First-principles data

## CaNi2GaSi [I4mm]
PET-OMat-S (machine-learned potential) results
lowest zone-center optical phonon frequency (negative if imaginary): 108.9 cm^-1

## Ag6TeSe6 [R-3m, #166]
TASK results
DOS within ~0.4 eV of E_F: 0.399 states/eV per atom

## WCu4Al3 [I4/mmm]
HSE06 results
heat of formation: -0.02 eV/atom

## Cs4H4TeSSe2 [Cm, #8]
SevenNet-0+D3(BJ) (machine-learned potential) results
Θ_D (elastic): 116.5 K

## wurtzite aluminium nitride, uniaxial strain ε = +1% along [0001]
PET-OMat-S (machine-learned potential) results
lowest zone-center optical phonon frequency (negative if imaginary): 233.3 cm^-1
direction-averaged lattice contribution to the thermal conductivity at room temperature: 263.7 W/m·K
κ_L (⊥ c, 300 K): 273.1 W/m·K
c-axis lattice thermal conductivity at room temperature: 244.8 W/m·K
κ_l,avg (300 K, no isotope scattering): 264.0 W/m·K
observed: unstrained AlN (P63mc): thermal conductivity = 285 W/(m K) (295 K), thermal conductivity = 180 W/(m K) (substrate ceramic), thermal conductivity = 180 W/(m K) (ceramic, sintered)

## K2PtS2 [Cmc21]
r2SCAN results
calculated minimum direct energy gap: 2.018 eV

## CdZn2SeTe2 [I-4m2, #119]
PBEsol results
elastic stiffness coefficient c13: 42.30 GPa
elastic stiffness coefficient c33: 67.88 GPa
elastic stiffness coefficient c44: 27.42 GPa
Poisson's ratio (Voigt–Reuss–Hill average): 0.322
aggregate compressional wave velocity V_P: 3.702 km/s
shear sound speed (polycrystalline): 1.896 km/s

## MgSn2WO6 [R3, #146]
r2SCAN results
remark: doubtful; without LO-TO splitting
highest Γ-point phonon frequency: 819 cm^-1

## LiBaIrH6 [F-43m, #216]
PET-MAD-S 1.6 (machine-learned potential) results
volume per atom: 12.7 Å³/atom

## Hf2GaSb3 [P-4m2, #115], under an applied pressure of 3 GPa
HISS results
DOS within ~0.2 eV of E_F: 0.261 states/eV per atom

## ZrPdZn2 [Imm2, #44]
PBEsol results
DOS within ~0.4 eV of E_F: 0.431 states/eV per atom
frequency of the highest optical mode at Γ in the computed cell: 226.3 cm^-1

## MgCdS2 [P-4m2, #115]
HSE06 results
calculated band gap: 3.17 eV

## GaAl3As4 [P-3m1, #164]
PBEsol results
lowest zone-center optical phonon frequency (negative if imaginary): 62.74 cm^-1

## valentinite (diantimony trioxide)
HSE06 results
calculated band gap: 3.20 eV
observed: optical gap = 3.3 eV (orthorhombic)

## 3R-MoSSe, (0001) biaxial strain, ε = +1.5%
PBEsol on HSE06 bands + SOC results
remark: doubtful
μ_n (directional avg., T = 300 K): 122.2 cm²/Vs
mean mobility of electrons parallel to the strained plane at room temperature: 183.1 cm²/Vs

## Pb2Zn2BiSbF2 [P4mm, #99]
LDA results
remark: doubtful: it includes the strain energy of another functional's geometry
heat of formation: -0.82 eV/atom